DFT results

r2SCAN run on rhombohedral Sn4As3 (R-3m, no. 166) finished: V/N = 25.4 Å^3/atom; vs expt.: volume 24.76 Å³/atom (diffraction)
HSE06+D3 run on monoclinic In7Sb24AsS48 (Cm, no. 8) finished: V/N = 24.4 Å^3/atom
r²SCAN+U run on monoclinic Ba2CoO4 (P21/c, no. 14) finished: density ρ = 5.56 g cm⁻³, ΔE vs. competing phases = -19 meV per atom
DD-r²SCANH with spin-orbit coupling run on tetragonal Hf3GeO8 (I-42m, no. 121) finished: computed energy gap = 7.23 eV